| compound | space group | system | method | remark | result | experiment |
|---|---|---|---|---|---|---|
| B82 InNi₂ | - | - | DFT-LDA | doubtful | density of states within about 0.2 eV of the Fermi level 0.602 states/eV per atom | - |
| AgCo | P-6m2 | ε_[11-20] = -3%, uniaxial | WC | - | magnetic moment 0.88 μB/atom | - |
| Ni₆SrEu₂As₆ | Immm | - | PBE+U | - | largest spin moment on one atom 6.700 μB | - |
| iron | I4/mmm | -2% biaxial strain parallel to (100) | DFT (PBE) | - | lattice constant c 3.607 Å; density 8.923 g/cm³; mean distance to the nearest neighbour 2.370 Å; shortest distance from Fe to its first shell of neighbours 2.370 Å; longest distance from Fe to its first shell of neighbours 2.477 Å; strain normal to the (100) plane 0.513 % | unstrained Fe (α (bcc), Im-3m): density 7.86 g/cm³ |
| CoFeB | Amm2 | - | LAK | - | magnetic moment 1.43 μB/atom | - |
| Mo₃W | Pmma | - | SCAN | - | density of states within about 0.2 eV of the Fermi level 0.495 states/eV per atom | - |
| wurtzite aluminum phosphide | P6₃mc | - | DFT (PBEsol) | - | lowest optical phonon at the zone centre (negative if imaginary) 97.85 cm⁻¹; mean electronic relative permittivity 8.406; long-wavelength refractive index (mean over directions) 2.899; birefringence (extraordinary less ordinary index) 0.065 | AlP (F-43m): electronic permittivity 7.54, refractive index 3.027 |
| demicheleite-(Br) (BiSBr) | Pnma | -1.5% biaxial strain in the (100) plane | PBE+D3(BJ) | - | static dielectric constant 31.6 | - |
| Be₂AsI | P3m1 | - | DFT-LDA | - | volume 20.7 Å³/atom | - |
| hafnium titanate | Pc | ε_[100] = -0.5%, uniaxial | DFT (PBE) | doubtful: the differences between the cells may be largely numerical noise or rounding | electron effective mass 2.06 m_e | - |
| TiZrBa₂O₆ | P4mm | - | DFT (PBE) | doubtful: it includes the strain energy of another functional's geometry | formation energy -3.17 eV/atom | - |
| ZnSiS₃ | Cc | ε_[001] = +3%, uniaxial | PBE0@PBE | - | calculated smallest direct gap 4.525 eV | - |
| SnGe₄SeTe₄ | Cm | -1% biaxial strain parallel to (100) | rVV10 | - | electron effective mass 0.23 m_e | - |
| aluminum tantalate | Pbcn | -0.5% biaxial strain parallel to (010) | DFT (PBEsol) | - | volume 10.0 Å³/atom | unstrained AlTaO4 (Pbcn): volume 10.06 Å³/atom (diffraction) |
| Ge2Bi2S2Te3 | Cm | - | DFT-LDA | - | calculated band gap 0.56 eV | - |
| SnZrSr₂O₆ | Pmm2 | - | DFT (PBEsol) | - | electron effective mass 0.32 m_e | - |
| L12 Pt3In | Pm-3m | - | DFT (PBE) | - | elastic constant C44 81.80 GPa; Poisson's ratio (Hill average) 0.352; longitudinal speed of sound in a polycrystal 4.018 km/s; transverse speed of sound in a polycrystal 1.919 km/s; elastic Debye temperature 252.0 K | Debye temperature 272 K (Cu3Au type, calorimetric, extrapolated to 0 K) |
| ZnAuNiPd | P4/nmm | - | PET-OMat-S (machine-learned potential) | - | energy relative to the F-43m order 3.679 meV/atom | - |
| GaPtOsMn | F-43m | - | DFT (PBE) | not the ground state | calculated band gap 0.00 eV | - |
| W₅Mo | Cmmm | pressure: 3 GPa | DFT (PBEsol) | - | lattice constant a 3.144 Å; lattice constant b 4.456 Å; lattice constant c 13.29 Å; density 18.10 g/cm³; mean distance to the nearest neighbour 2.714 Å; mean distance from the Mo site to its 8 nearest neighbours 2.718 Å | - |
| Sn₂Ga₃Ag₃ | Pmm2 | - | PET-OMat-S (machine-learned potential) | - | volume 20.8 Å³/atom | - |
| Mg₂STe | P3m1 | - | PET-OMat-S+D3(BJ) (machine-learned potential) | - | elastic constant C44 11.20 GPa; Poisson's ratio (Hill average) 0.371; longitudinal speed of sound in a polycrystal 4.403 km/s; transverse speed of sound in a polycrystal 1.992 km/s; elastic Debye temperature 222.5 K | - |
| LiSrGaP2 | I-4m2 | +1% uniaxial strain along [110] | HSE06@PBE | - | calculated band gap 1.31 eV | - |
| Cu₂Ta | Fd-3m | - | WC | - | density of states within about 0.2 eV of the Fermi level 1.813 states/eV per atom | - |